compound & symmetry & case & method & remark & result & experiment \\
\hline
Y3LuSc2O9 & P3m1 & - & WC & doubtful: it includes the strain energy of another functional's geometry & formation energy -3.65 eV/atom & - \\
TiTaIrRu$_{5}$ & Pmm2, no. 25 & - & PBEsol & - & volume 14.1 Å³/atom & - \\
CoNiAgCu & Pmm2, no. 25 & - & PBEsol & - & density of states within about 0.2 eV of the Fermi level 1.141 states/eV per atom; mean Fermi velocity 2.414 10⁵ m/s; spin polarisation near the Fermi level -65.05 %; shear modulus (Hill average) 57.43 GPa; Young's modulus (Hill average) 155.0 GPa; largest spin moment on one atom 1.659 μB & - \\
Nb$_{6}$AgAu$_{3}$ & Amm2, no. 38 & - & PET-OMat-S (machine-learned potential) & without LO-TO splitting & highest zone-center phonon frequency 228 cm-1 & - \\
Sn4Zn2Se5Te & P3m1 & - & LDA & doubtful & hole mass (harmonic mean over directions) 0.336 m_e & - \\
Fe$_{3}$Pt$_{2}$Co$_{5}$ & P4/mmm, no. 123 & - & SevenNet-l3i5 (machine-learned potential) & - & bulk modulus 204 GPa & - \\
AuBe5-type UNi$_{5}$ & - & +1% biaxial strain in the (001) plane & GAM & - & lowest optical phonon at the zone centre (negative if imaginary) 105.6 cm⁻¹ & - \\
MoPt3Si5 & P3m1 & - & PBEsol & - & density of states within about 0.2 eV of the Fermi level 0.509 states/eV per atom; shear modulus (Hill average) 31.33 GPa; Young's modulus (Hill average) 88.68 GPa; elastic constant C11 209.8 GPa; elastic constant C12 152.5 GPa; elastic constant C13 150.9 GPa & - \\
Pd2Si2U & I4/mmm & - & MACE-MPA-0 (machine-learned potential) & - & volume 17.1 Å³/atom & volume 17.67 Å³/atom (diffraction) \\
Mn2SeTe & P3m1 & - & r²SCAN+rVV10 & not the ground state & calculated band gap 0.62 eV & Mn2SeTe (alloy, P63mc): band gap 2.7 eV (film, UV-visible optical transmission) \\
bcc Ar & Im-3m & at 2 GPa & rVV10 & - & volume 28.5 Å³/atom & - \\
HfTaZr$_{2}$Ge$_{2}$ & P4mm, no. 99 & - & HSE06 & - & density of states within about 0.2 eV of the Fermi level 0.589 states/eV per atom; shear modulus (Hill average) 50.62 GPa; Young's modulus (Hill average) 135.6 GPa; elastic constant C11 177.4 GPa; elastic constant C12 127.5 GPa; elastic constant C13 89.75 GPa & - \\
TlGaF$_{6}$ & R$\bar{3}$, no. 148 & +3% biaxial strain in the (0001) plane & PET-OMAD-S+D3(BJ) (machine-learned potential) & - & volume 13.7 Å³/atom & - \\
V$_{6}$CrGe & Pm$\bar{3}$, no. 200 & - & PBEsol & - & density of states within about 0.2 eV of the Fermi level 0.835 states/eV per atom & - \\
murdochite-type Mg$_{6}$MnO$_{8}$ & - & - & vdW-DF-C09 & doubtful & mean electron effective mass 2.98 m_e & - \\
Ni4Sn & R-3m & - & PET-OMat-S (machine-learned potential) & - & formation energy 0.34 eV/atom & - \\